- triclinic GaAlO3 (space group P-1), neutral O vacancy (4-fold site), calculated in a cell of 30 atoms: HSE06@PBE calculated largest spacing between adjacent energy levels near the Fermi level 4.211 eV, calculated HOMO-LUMO energy gap ΔE_HL 4.211 eV [lab value: GaAlO3 (alloy, R-3c): band gap = 6.45 eV (film, XPS energy-loss onset)]